Calculated properties

[HISS] cubic HgSnBi2 in Pm-3m, no. 221: near-Fermi-level density of states (DOS, window half-width ≈ 0.4 eV) = 0.471 states/eV per atom
[r2SCAN] monoclinic AgCuSnTe3 in P21/m, no. 11: near-Fermi-level density of states (DOS, window half-width ≈ 0.4 eV) = 0.444 states/eV per atom
[BEEF-vdW] triclinic C10H8Br2F2Sb2Ni in P-1, no. 2: near-Fermi-level density of states (DOS, window half-width ≈ 0.4 eV) = 0.164 states/eV per atom, electron spin polarization in an energy window around EF = -8.83 %, maximum site-projected spin moment = 0.445 Bohr magnetons
[r2SCAN] PdPtB in Cm: near-Fermi-level density of states (DOS, window half-width ≈ 0.4 eV) = 0.250 states/eV per atom, energy relative to the Pmn21 ordering = 2.403 meV per atom
[mBEEF] tetragonal U2RuGa8 in P4/mmm, no. 123, +2.4% [001] uniaxial strain, lateral dimensions fixed (remark: not the ground state): near-Fermi-level density of states (DOS, window half-width ≈ 0.4 eV) = 0.757 states/eV per atom, electron spin polarization in an energy window around EF = 34.58 %
[LDA] trigonal W3VS6Se2 in P3m1, no. 156, under 2 GPa: near-Fermi-level density of states (DOS, window half-width ≈ 0.4 eV) = 0.188 states/eV per atom, electron spin polarization in an energy window around EF = -8.41 %, maximum site-projected spin moment = 0.567 Bohr magnetons
[r2SCAN+rVV10] trigonal Ga5B3N7As in P3m1, no. 156: near-Fermi-level density of states (DOS, window half-width ≈ 0.4 eV) = 0.074 states/eV per atom
[r2SCAN+D3(BJ)] WV2O6 in P42/mnm: near-Fermi-level density of states (DOS, window half-width ≈ 0.4 eV) = 0.368 states/eV per atom, electron spin polarization in an energy window around EF = 99.21 %, maximum site-projected spin moment = 1.566 Bohr magnetons; vs experimental value: ordered moment 0.9 μB (for V, neutron powder diffraction)
[PBEsol] hexagonal Sc3As2Se in P63/mmc, no. 194: near-Fermi-level density of states (DOS, window half-width ≈ 0.4 eV) = 0.308 states/eV per atom
[r2SCAN+SOC] NbPd6Cu in Amm2, +3% biaxial strain in the (010) plane: near-Fermi-level density of states (DOS, window half-width ≈ 0.4 eV) = 0.693 states/eV per atom
[HSE06] trigonal ordered Ta0.5Nb0.5Ru2 in P-3m1, no. 164, using the TaNbCo4 cell parameters: near-Fermi-level density of states (DOS, window half-width ≈ 0.4 eV) = 0.716 states/eV per atom
[r2SCAN] orthorhombic Ni5PtCu10 in Cmmm, no. 65 (remark: doubtful): near-Fermi-level density of states (DOS, window half-width ≈ 0.4 eV) = 0.981 states/eV per atom
[HSE06] Ti3VC3 in Cmcm: near-Fermi-level density of states (DOS, window half-width ≈ 0.4 eV) = 0.310 states/eV per atom
[r2SCAN-L] trigonal W2MoSiC4 in P3m1, no. 156, biaxial ε∥ = -1%, (0001) plane: near-Fermi-level density of states (DOS, window half-width ≈ 0.4 eV) = 0.507 states/eV per atom
[optB88-vdW] tetragonal ZrPt2Ge3 in I4/mmm, no. 139: near-Fermi-level density of states (DOS, window half-width ≈ 0.4 eV) = 0.391 states/eV per atom
[rev-vdW-DF2] Al2B5N4P3 in R3m: near-Fermi-level density of states (DOS, window half-width ≈ 0.4 eV) = 0.116 states/eV per atom
[SCAN] trigonal Ta4V6GeSi in P-3m1, no. 164, biaxial ε∥ = -1%, (0001) plane: near-Fermi-level density of states (DOS, window half-width ≈ 0.4 eV) = 0.975 states/eV per atom
[r2SCAN] paramontroseite VO2, uniaxially strained by +1% along [001]: near-Fermi-level density of states (DOS, window half-width ≈ 0.4 eV) = 0.417 states/eV per atom, electron spin polarization in an energy window around EF = 99.94 %, maximum site-projected spin moment = 0.848 Bohr magnetons, strain energy per atom = 0.302 meV per atom, tension-positive uniaxial stress = 0.873 GPa
[PBEsol] MnFeSn in Pnma, -1.2% biaxial strain in the (001) plane: near-Fermi-level density of states (DOS, window half-width ≈ 0.4 eV) = 0.795 states/eV per atom, electron spin polarization in an energy window around EF = -35.74 %, maximum site-projected spin moment = 2.696 Bohr magnetons, strain energy per atom = 3.416 meV per atom, average in-plane normal stress (+ tensile, − compressive) = -3.185 GPa
[BEEF-vdW] Zr3InN2 in P63/mmc, at 16 GPa: near-Fermi-level density of states (DOS, window half-width ≈ 0.4 eV) = 0.470 states/eV per atom
[r2SCAN] rhombohedral SrCr4Se8 in R-3m, no. 166, spin-restricted: near-Fermi-level density of states (DOS, window half-width ≈ 0.4 eV) = 1.437 states/eV per atom, energy relative to the FM-initialized state = 1667 meV per Cr atom
[HSE06] Nb3SnS5Se3 in P3m1, at 1 GPa: near-Fermi-level density of states (DOS, window half-width ≈ 0.4 eV) = 0.381 states/eV per atom
[PBEsol] trigonal Pt3Ni4Ge4 in P3m1, no. 156, uniaxially strained by +2.4% along [0001]: near-Fermi-level density of states (DOS, window half-width ≈ 0.4 eV) = 0.451 states/eV per atom, strain energy per atom = 1.938 meV per atom, tension-positive uniaxial stress = 1.966 GPa
[PBEsol] trigonal RhSn4 in P3121, no. 152, biaxial ε∥ = +2%, (11-20) plane: near-Fermi-level density of states (DOS, window half-width ≈ 0.4 eV) = 0.351 states/eV per atom, strain energy per atom = 7.723 meV per atom, average in-plane normal stress (+ tensile, − compressive) = 2.635 GPa
[PBEsol] orthorhombic SiCoGe in Pnma, no. 62, +2% [010] uniaxial strain, lateral dimensions fixed: near-Fermi-level density of states (DOS, window half-width ≈ 0.4 eV) = 0.608 states/eV per atom, strain energy per atom = 3.829 meV per atom, tension-positive uniaxial stress = 4.391 GPa
[PBEsol] Ta11Cr in Cmmm, at 8 GPa: near-Fermi-level density of states (DOS, window half-width ≈ 0.4 eV) = 1.208 states/eV per atom
[PBEsol] orthorhombic Y6Ir3CoNi2Zn3 in Imm2, no. 44, -2.25% [001] uniaxial strain, lateral dimensions fixed: near-Fermi-level density of states (DOS, window half-width ≈ 0.4 eV) = 0.674 states/eV per atom, strain energy per atom = 5.671 meV per atom, tension-positive uniaxial stress = -4.205 GPa
[r2SCAN] monoclinic Mg5ZrTa3 in C2, no. 5: near-Fermi-level density of states (DOS, window half-width ≈ 0.4 eV) = 0.538 states/eV per atom
[HSE06] monoclinic Zr5TaRu8Ga2 in P2/m, no. 10, biaxial ε∥ = +2.4%, (100) plane: near-Fermi-level density of states (DOS, window half-width ≈ 0.4 eV) = 0.236 states/eV per atom, strain energy per atom = 20.07 meV per atom, average in-plane normal stress (+ tensile, − compressive) = 8.074 GPa
[r2SCAN-L] NbTaW4CN5 in Pm: near-Fermi-level density of states (DOS, window half-width ≈ 0.4 eV) = 0.376 states/eV per atom
[HSE06] monoclinic La4Pd3Rh in Cm, no. 8, Cc configuration: near-Fermi-level density of states (DOS, window half-width ≈ 0.4 eV) = 0.594 states/eV per atom
[PBEsol] Pb3SnCd2Te6 in P-3m1, P-3m1 order with 17% unlike pairs: near-Fermi-level density of states (DOS, window half-width ≈ 0.4 eV) = 0.152 states/eV per atom, energy relative to the P3m1 ordering = 0.014 meV per atom